Computed values

## rhombohedral InGaO3 (R32)
DFT-r2SCAN results
volume: 11 Å³ per atom
experimental value: InGaO3 (P63/mmc): volume 11.42 Å³/atom (diffraction)

## orthorhombic NbCr3C4 (Pmmm)
DFT-PBE results
volume: 9 Å³ per atom

## rhombohedral VTaCSi (R3m), biaxially strained by -1.2% in the (0001) plane
DFT-PBE results
volume: 13 Å³ per atom

## orthorhombic Ge9C (Imm2)
DFT-PBEsol results
volume: 20 Å³ per atom

## monoclinic PdCo2NiSi8 (C2/m)
DFT-r2SCAN results
volume: 13 Å³ per atom

## t-Te
PBE+D3(BJ) results
volume: 32 Å³ per atom
experimental value: volume 33.77 Å³/atom (diffraction)

## Nb, pressure: 5 GPa
SevenNet-0 (machine-learned potential) results
volume: 18 Å³ per atom
experimental value: Nb (Im-3m) at ambient pressure: volume 17.98 Å³/atom (diffraction)

## Ge2ZrSiO6 (Pmm2)
DFT-r2SCAN results
volume: 12 Å³ per atom

## Zn4SSe3 (Cm), Cm order with 46% unlike pairs
DFT-PBEsol results
remark: doubtful: it relaxed to a cell whose proportions differ from the given one's by over 8%
volume: 22 Å³ per atom

## orthorhombic K2AgBi (Cmcm), -0.75% uniaxial deformation along [100]
PET-OMAD-S (machine-learned potential) results
volume: 34 Å³ per atom
experimental value: unstrained K2AgBi (C2221): volume 35.01 Å³/atom (diffraction)

## CdCl2-type CdBr2 (R-3m)
PBE+D3 results
volume: 30 Å³ per atom

## rhombohedral In5PAs2Sb2 (R3m), pressure: 2 GPa
SevenNet-0 (machine-learned potential) results
volume: 30 Å³ per atom